DFT results

Q: What does BEEF-vdW give for hcp Pt (remark: without LO-TO splitting)?
A: The highest zone-center phonon is 163 cm⁻¹.

Task: estimate the r²SCAN result for GeSe$_2$ (I4/mcm, #140) (keeping the PbSe$_2$ lattice) (remark: doubtful: differences from other cells or methods may come from unequal k-meshes, smearings or other settings; without LO-TO splitting).
Answer: highest zone-center phonon 244 cm⁻¹

Q: What does PET-MAD-S 1.6 (machine-learned potential) give for BeHg4S3Te2 (R3m) (remark: without LO-TO splitting)?
A: The highest zone-center phonon is 450 cm⁻¹.

Task: estimate the PET-OMat-S (machine-learned potential) result for BaMg6Al2 (P4/mmm) (remark: without LO-TO splitting).
Answer: highest zone-center phonon 287 cm⁻¹

Task: estimate the GGA-PBEsol result for alpha-YC$_2$ (ε = +2% along [110], all other strain components zero) (remark: without LO-TO splitting).
Answer: highest zone-center phonon 1649 cm⁻¹

Task: estimate the GGA-PBEsol result for V$_4$CoAg (P4/mmm, #123) (remark: without LO-TO splitting).
Answer: highest zone-center phonon 308 cm⁻¹

Q: What does GGA-PBEsol give for CuTaO3 (R-3c) (remark: without LO-TO splitting)?
A: The highest zone-center phonon is 827 cm⁻¹.

Q: What does GGA-PBEsol give for VTi$_2$W$_3$ (P4/mmm, #123) (remark: without LO-TO splitting)?
A: The highest zone-center phonon is 274 cm⁻¹.

Task: estimate the rigid-ion Morse (force field) result for NiSnO$_3$ (R$\bar{3}$, #148) (uniaxial strain ∥ [11$\bar{2}$0]: -0.75%) (remark: without LO-TO splitting).
Answer: highest zone-center phonon 761 cm⁻¹

Q: What does GGA-PBEsol give for Ti$_2$TaRe$_3$ (P3m1, #156) (remark: without LO-TO splitting)?
A: The highest zone-center phonon is 327 cm⁻¹.

Task: estimate the r2SCAN+D3(BJ) result for rocksaline MgMoN$_2$ (biaxially strained by +4.5% in the (10$\bar{1}$0) plane, cell otherwise fixed) (remark: without LO-TO splitting).
Answer: highest zone-center phonon 727 cm⁻¹

Task: estimate the LDA result for SnGe$_2$SeTe$_2$ (P3m1, #156) (remark: without LO-TO splitting).
Answer: highest zone-center phonon 182 cm⁻¹

Q: What does HSE06 give for Be2CuAlTe4 (I-42m) (at 4.5 GPa) (remark: without LO-TO splitting)?
A: The highest zone-center phonon is 514 cm⁻¹.

Task: estimate the SOGGA result for HgPbSn$_2$S$_3$Se (Pm, #6) (remark: without LO-TO splitting).
Answer: highest zone-center phonon 241 cm⁻¹

Q: What does r²SCAN give for Cu3BiSe4 (C2/m) (remark: without LO-TO splitting)?
A: The highest zone-center phonon is 238 cm⁻¹.

Q: What does HSE06+D3 give for AlCl₅H₂ (P1) (remark: without LO-TO splitting)?
A: The highest zone-center phonon is 2880 cm⁻¹.

Q: What does r²SCAN give for AuGa$_5$Te$_8$ (P$\bar{4}$2m, #111) (remark: without LO-TO splitting)?
A: The highest zone-center phonon is 233 cm⁻¹.

Q: What does GGA-PBEsol give for SrHfF$_6$ (R$\bar{3}$m, #166) (keeping the SrTiF$_6$ lattice) (remark: without LO-TO splitting)?
A: The highest zone-center phonon is 660 cm⁻¹.

Q: What does optPBE-vdW give for GeSb$_4$Se$_7$ (P$\bar{3}$m1, #164) (remark: without LO-TO splitting)?
A: The highest zone-center phonon is 199 cm⁻¹.

Q: What does r2SCAN+D3(BJ) give for Si$_2$Sb$_2$TeSe$_5$ (P1, #1) (at 3 GPa) (remark: without LO-TO splitting)?
A: The highest zone-center phonon is 545 cm⁻¹.

Q: What does r²SCAN give for GaAl$_2$As$_3$ (I$\bar{4}$m2, #119) (+2.4% isotropic strain within the (110) plane) (remark: without LO-TO splitting)?
A: The highest zone-center phonon is 386 cm⁻¹.

Task: estimate the GGA-PBEsol result for Hf$_2$WSn$_3$ (R$\bar{3}$m, #166) (remark: without LO-TO splitting).
Answer: highest zone-center phonon 301 cm⁻¹

Q: What does rVV10 give for BiSBr (P21/m) (+1.6% biaxial strain in the (100) plane) (remark: without LO-TO splitting)?
A: The highest zone-center phonon is 245 cm⁻¹.
In the lab, unstrained BiSBr (Pnma) shows a highest zone-centre phonon of 286.7 cm⁻¹ (Raman spectroscopy).

Q: What does r²SCAN give for Au$_3$AgZn$_4$ (R$\bar{3}$m, #166) (at 20 GPa) (remark: without LO-TO splitting)?
A: The highest zone-center phonon is 205 cm⁻¹.

Task: estimate the PET-OMat-S+D3(BJ) (machine-learned potential) result for tetradymite-type Bi2Te2Se (R-3m) (+3% uniaxial strain along [1-100], other dimensions held) (remark: without LO-TO splitting).
Answer: highest zone-center phonon 145 cm⁻¹
As measured, Bi2Te2Se (R-3m) has a highest zone-centre phonon of 155 cm⁻¹ (at 10 K, by Raman scattering, on a single crystal).

Q: What does GGA-PBEsol give for 2H-SiC (initially wurtzite) (remark: without LO-TO splitting)?
A: The highest zone-center phonon is 826 cm⁻¹.
When SiC (3-layer polytype, F-43m) is measured, the highest zone-centre phonon is 795 cm⁻¹ (Raman).

Q: What does GGA-PBEsol give for AgMgRhH$_6$ (F$\bar{4}$3m, #216) (remark: without LO-TO splitting)?
A: The highest zone-center phonon is 1956 cm⁻¹.

Task: estimate the r²SCAN result for SrY2O4 (Fd-3m) (remark: without LO-TO splitting).
Answer: highest zone-center phonon 563 cm⁻¹

Q: What does r²SCAN give for Pb3SnSSe3 (Cm) (remark: without LO-TO splitting)?
A: The highest zone-center phonon is 184 cm⁻¹.

Q: What does HSE06 give for Ag$_2$CdGeS$_4$ (I$\bar{4}$, #82) (+2.25% isotropic strain within the (001) plane) (remark: without LO-TO splitting)?
A: The highest zone-center phonon is 375 cm⁻¹.

Task: estimate the r²SCAN result for HgHfF$_6$ (R$\bar{3}$, #148) (remark: doubtful: it relaxed to a cell whose proportions differ from the given one's by over 8%; without LO-TO splitting).
Answer: highest zone-center phonon 627 cm⁻¹

Q: What does LDA give for MgPdGa (P$\bar{6}$m2, #187) (remark: without LO-TO splitting)?
A: The highest zone-center phonon is 252 cm⁻¹.